First-principles data

Task: estimate the PBEsol result for CsRb2AgF4 (space group Imm2) (remark: without LO-TO splitting).
Answer: highest zone-center phonon frequency 318 cm-1

Task: estimate the PET-OMat-S (machine-learned potential) result for SnB2TiS6 (space group R-3) (+1% biaxial strain parallel to (0001), zero out-of-plane strain) (remark: without LO-TO splitting).
Answer: highest zone-center phonon frequency 786 cm-1

Task: estimate the SevenNet-0 (machine-learned potential) result for Sn3Ge2Si (space group I-4m2) (remark: without LO-TO splitting).
Answer: highest zone-center phonon frequency 317 cm-1

In experiments on unstrained PtSb2 (Pa-3), the highest zone-centre phonon is 202 cm⁻¹ (single crystal, 295 K, far-infrared reflectivity).
Q: What does r2SCAN give for geversite (platinum diantimonide) ((001) in-plane biaxial strain of -1.5%) (remark: without LO-TO splitting)?
A: The highest zone-center phonon frequency is 207 cm-1.

Task: estimate the SevenNet-l3i5 (machine-learned potential) result for Heusler TiCo2Ga ((001) in-plane biaxial strain of +3%) (remark: without LO-TO splitting).
Answer: highest zone-center phonon frequency 196 cm-1

Q: What does HSE06 give for purple gold (AuAl2) (remark: without LO-TO splitting)?
A: The highest zone-center phonon frequency is 259 cm-1.

Q: What does SG4 give for Hf2NbInC (space group P4/mmm) (remark: without LO-TO splitting)?
A: The highest zone-center phonon frequency is 664 cm-1.

In the lab, unstrained Ga2O3 (β, C2/m) shows a highest zone-centre phonon of 772 cm⁻¹ (298 K, Ag(10), highest Raman-active mode).
Task: estimate the PBEsol result for monoclinic gallium oxide (-1.6% strain applied along the [100] axis) (remark: without LO-TO splitting).
Answer: highest zone-center phonon frequency 734 cm-1

Q: What does HSEsol give for In4NAs3 (space group Amm2) (remark: without LO-TO splitting)?
A: The highest zone-center phonon frequency is 461 cm-1.

Q: What does PBEsol give for NaBiS2 (sodium bismuth sulfide) (space group Pm) (remark: without LO-TO splitting)?
A: The highest zone-center phonon frequency is 280 cm-1.

Task: estimate the PBEsol result for Ti3Zn (space group P63/mmc) (remark: without LO-TO splitting).
Answer: highest zone-center phonon frequency 280 cm-1

Task: estimate the HISS result for D03 Fe3Ga (at 2 GPa) (remark: doubtful: the result may have an error that comes from the set-up or the analysis; without LO-TO splitting).
Answer: highest zone-center phonon frequency 213 cm-1

Task: estimate the r2SCAN+D3(BJ) result for SrZrP2O8 (space group C2/m) (remark: without LO-TO splitting).
Answer: highest zone-center phonon frequency 1209 cm-1

Q: What does MACE-MPA-0 (machine-learned potential) give for AuZn (space group Pm-3m) (on the lattice of AuCu) (remark: without LO-TO splitting)?
A: The highest zone-center phonon frequency is 158 cm-1.

Q: What does MACE-MPA-0 (machine-learned potential) give for Au5Al (space group Cmmm) (remark: without LO-TO splitting)?
A: The highest zone-center phonon frequency is 170 cm-1.

Q: What does r2SCAN+rVV10 give for ZrW2S5Se (space group Cm) (+0.75% biaxial strain in the (001) plane) (remark: without LO-TO splitting)?
A: The highest zone-center phonon frequency is 426 cm-1.